DFT results

CHGNet 0.3.0 (machine-learned potential) predicts that La2ZnTiO6 (R-3, No. 148) (-3% biaxial strain parallel to (0001)) has a volume of 12.2 Å³/atom. In experiments on unstrained La2ZnTiO6 (P21/c), the volume is 12.33 Å³/atom (diffraction).